At the DFT (PBEsol) level, orthorhombic In4AlN2Sb3 [Imm2, orthorhombic] shows a volume of 24 Å³/atom.
At the CHGNet 0.3.0 (machine-learned potential) level, D019 Fe3Ga (uniaxial [0001] strain of +2%) shows an energy relative to the unstrained cell of 1.873 meV/atom and a uniaxial stress, positive in tension of 2.373 GPa.
At the GLLB-SC level, Ca2Zn4S5Te [P3] shows a hole mass (harmonic mean over directions) of 0.559 m_e.
According to DFT (r2SCAN), trigonal Ti2Co8NiGa [P3m1, trigonal] (remark: doubtful: it includes the strain energy of another functional's geometry) has an energy of formation of -0.1 eV/atom.
According to DFT (r2SCAN), trigonal BaGd2Se3 [P-3m1, trigonal] (remark: not the ground state) has an energy of formation of -2.1 eV/atom.
At the DFT (r2SCAN) level, MgCd2Zn4Te7 [R3m] shows a calculated band gap of 1.4 eV.
According to r2SCAN+D3(BJ), rhombohedral N [R-3c, rhombohedral] (at 0.5 GPa) (remark: doubtful: the pseudopotential, basis or grid may have caused an error) has a calculated band gap of 7.4 eV. Measurements on N2 (Pa-3) find an optical gap of 8.5 eV (film, 6 K, VUV absorption).
At the DFT (r2SCAN) level, monoclinic PbTiGeO5 [C2/c, monoclinic] (at 16 GPa) shows a median energy of the optical transitions of 6.956 eV.
According to DFT (PBEsol), orthorhombic V3Pt5 [Cmmm, orthorhombic] has a volume of 14 Å³/atom.
At the TM level, tetragonal Sc4FePt [P4/mmm, tetragonal] shows a reflectance at 589 nm of 49.70 %, a refractive index at 589 nm of 2.249, an extinction coefficient at 589 nm of 2.708, a refractive index at 193 nm of 1.253 and an extinction coefficient at 193 nm of 2.126.
According to rVV10, C10H2F4O2Te [P-1] has a mean electron mass of 1.10 m_e.
According to r2SCAN+D3(BJ)-ATM, monoclinic C18H8N4O2 [C2/m, monoclinic] (uniaxial [100] strain of -2%) (remark: doubtful) has a hole mass (harmonic mean over directions) of 1.948 m_e.
At the SCAN+rVV10 level, tetragonal SnTe [I4/mmm, tetragonal] shows a volume of 32 Å³/atom. Experiment gives SnTe (Fm-3m) a volume of 31.45 Å³/atom (diffraction).
At the HSE06+D3 level, CBr4 [I-42m] shows a calculated smallest direct gap of 4.278 eV.
At the MS-B86bl level, Cu2CrGeSe4 [I-42m] shows a net moment of 0.5 μB/atom.
According to TM, tetragonal Ta7Mo [I4/mmm, tetragonal] (biaxially strained by +0.5% in the (001) plane) has a density of states within about 0.2 eV of the Fermi level of 1.188 states/eV per atom, an energy relative to the unstrained cell of 0.671 meV/atom and a mean in-plane stress, positive in tension of 1.202 GPa.